ordered InAl$_{0.75}$Ga$_{0.25}$O$_3$ in R3 / DFT (PBE) / lattice constant a 5.228 Å / unit cell dimension c 27.32 Å / theoretical density 6.177 g/cm³ / average nearest-neighbor distance ⟨d$_{NN}$⟩ 1.963 Å
ordered Sn$_{1.5}$Ge$_{1.5}$N$_4$ in R-3m / r2SCAN meta-GGA / hole effective mass (harmonic mean over directions) 0.697 m_e
VNb$_2$Ti$_2$N$_5$ in I4mm / DFT (PBEsol) / volume 9.7 Å³ per atom
ordered Mo$_{0.25}$W$_{0.75}$ in Fm-3m, same cell size and shape as Nb$_3$Mo / DFT (PBEsol) / electronic density of states near the Fermi level (within about 0.2 eV) 0.546 states/eV per atom
B2 NiAl in Pm-3m / CHGNet 0.3.0 (machine-learned potential) / volume 12.0 Å³ per atom [experiment: volume 11.96 Å³/atom (diffraction)]
rock-salt LaO in Fm-3m / DFT (PBE) / electronic density of states near the Fermi level (within about 0.2 eV) 0.524 states/eV per atom
HgCo$_4$Mn$_2$Ge in R-3m / SevenNet-l3i5 (machine-learned potential) / lowest zone-center optical phonon frequency (negative if imaginary) 63.13 1/cm
FeCuI$_4$ in Cm, -4.5% equibiaxial strain in (001), other strain components zero / DFT-LDA / magnetic moment per atom 0.64 μ_B/atom
ordered Zr$_{0.5}$Ti$_{0.5}$O$_2$ in P-4m2, under 6 GPa pressure / DFT (PBEsol) (remark: doubtful) / CBM effective mass 1.00 m_e
hexagonal CuSe, biaxially strained by +0.75% in the (0001) plane / DFT (PBE) / electronic density of states near the Fermi level (within about 0.4 eV) 0.376 states/eV per atom / E$_{strained}$ − E$_{unstrained}$ 1.150 meV/atom / mean in-plane stress (negative in compression) 1.285 GPa
ordered W$_{0.5}$Mo$_{0.5}$O$_3$ in Amm2, biaxially strained by -1% in the (001) plane / revPBE / volume 14.7 Å³ per atom
Ni2OSCl2 in Pmm2 / rev-vdW-DF2 / volume 16.8 Å³ per atom
PbAs$_2$S$_4$ in Pnma / DFT (PBE) / hole effective mass (harmonic mean over directions) 0.853 m_e
Sn3ZrS4Se4 in P-3m1 / PET-OMAD-S+D3(BJ) (machine-learned potential) / single-crystal elastic constant C44 15.63 GPa / Poisson's ratio (Voigt–Reuss–Hill average) 0.260
ordered Ba$_{0.5}$Sr$_{0.5}$P$_2$O$_6$ in P2/m, shear strain of +2.25% between the [100] and [010] directions / HSE06@PBE / theoretical lowest direct band-gap energy E$_{dir}$ 7.111 eV
TaVS5 in Pmm2 / DFT-LDA / volume 19.9 Å³ per atom